DFT results

- cubic Ga3 Ti1 (Pm-3m): DFT-PBEsol atomic volume 15.2 Å³/atom [observed: Ga3 Ti1 (I4/mmm): volume = 15.67 Å³/atom (diffraction)]